crystal & space group & system & method & remark & phonon-limited resistivity at 300 K [μΩ cm] & experimental value \\
\hline
orthorhombic HfNb3CN2 & Imm2 & - & r²SCAN & - & 43.4 & - \\
cubic Mg3GaN & Pm-3m & - & r²SCAN & - & 13.3 & - \\
hexagonal Ti4AsSiN2 & P-6m2 & on the lattice of Ti4AuSiN2 & GGA-PBEsol & - & 26.9 & - \\
orthorhombic NbVN2 & Pmm2 & 3 + 3 superlattice & GGA-PBEsol & doubtful & 37.0 & - \\
LaAuSi2 & R-3m & - & GGA-PBEsol & - & 43.1 & - \\
trigonal ZrNiZnAl & P-3m1 & - & GGA-PBEsol & - & 56.3 & - \\
tetragonal Sc2ZrAlN & P4/mmm & - & r²SCAN & - & 25.8 & - \\
Pt7Ga & Fm-3m & - & GGA-PBEsol & - & 19.9 & - \\
orthorhombic TaW3Si8 & Pmmm & - & GGA-PBEsol & - & 20.8 & - \\
cubic Ag (silver) & Fm-3m & - & r²SCAN & - & 1.8 & resistivity = 1.6 μΩ cm (bulk) \\
Zr3Ti3CuSe2 & P-62m & - & GGA-PBEsol & - & 47.2 & - \\
YScZn6 & P4/mmm & - & GGA-PBEsol & - & 16.5 & - \\
trigonal RuCoNiAl3 & P3m1 & - & r²SCAN & - & 8.5 & - \\
cubic Mg2ScCu & F-43m & - & r²SCAN & - & 20.9 & - \\
cubic SrAg4In & F-43m & - & GGA-PBEsol & - & 19.6 & - \\
VRuGe & P-6m2 & - & GGA-PBEsol & - & 42.7 & - \\
BaPt2P4 & Immm & - & r²SCAN & - & 18.6 & - \\
orthorhombic CaMgAuAl & Cmc21 & - & GGA-PBEsol & - & 16.1 & - \\
CrB-type NbB & Cmcm & - & r²SCAN & - & 9.7 & resistivity = 64.5 μΩ cm (293 K, compiled value from a 1956 measurement) \\
tetragonal YRhInAl4 & P4/mmm & - & r²SCAN & - & 12.3 & - \\
Mg2RuCd & Imm2 & on the lattice of Mg2RuIn & GGA-PBEsol & - & 21.7 & - \\
Ba4ZnAl & P4/mmm & - & GGA-PBEsol & - & 50.3 & - \\
cubic HfIrCuAl & F-43m & - & GGA-PBEsol & - & 65.1 & - \\
tetragonal Y2RuAl & P4/mmm & - & r²SCAN & - & 17.5 & - \\
trigonal TaNbMo2C2 & P3m1 & - & r²SCAN & - & 14.0 & - \\
trigonal Rh3Ge2 & P-3m1 & - & r²SCAN & - & 6.9 & - \\
HfAg2In & F-43m & - & GGA-PBEsol & - & 33.9 & - \\
tetragonal Y4NiCu3 & P4/mmm & - & r²SCAN & - & 22.5 & - \\
CuO & P42/mmc & -1.2% uniaxial strain along [001] & GGA-PBEsol & - & 33.3 & - \\
trigonal LaAu2ZnAl2 & P-3m1 & - & GGA-PBEsol & - & 37.4 & - \\
hexagonal Pt3Rh & P-6m2 & - & r²SCAN & doubtful & 23.8 & - \\
tetragonal Sr2Ir2GaGe & P4mm & - & r²SCAN & - & 40.2 & - \\